When Ca2ZnSe3 (Cc) is calculated with TASK, the calculated band gap is 3.6 eV.
When LiZn2GaSe4 (I-42m) is calculated with HSE, the calculated band gap is 2.8 eV.
When Tb2PbTe (R-3m) is calculated with HSE (remark: 4f levels left out), the calculated band gap is 0.0 eV.
When As2TeSe2 (C2/m) is calculated with rev-vdW-DF2, the calculated band gap is 0.4 eV. As measured, As2TeSe2 (amorphous) has an optical gap of 1.0 eV (298 K, glass; edge at 15% transmission, 0.178 cm thick (absorption about 8 cm-1), optical transmission).
When VReBe4 (F-43m) is calculated with r²SCAN, the calculated band gap is 0.0 eV.
When tetragonal PbO is calculated with G0W0 with spin-orbit coupling, the calculated band gap is 2.2 eV. In experiments on PbO (P4/nmm), the band gap is 1.9 eV (tetragonal alpha-PbO, optical measurement).
We ran DD-RSH-CAM with spin-orbit coupling on Tl2HgSiSe4 (I-42m) and found that its calculated band gap is 1.4 eV.
When CaTbRuH6 (F-43m) is calculated with HSE (remark: 4f levels left out), the calculated band gap is 0.0 eV.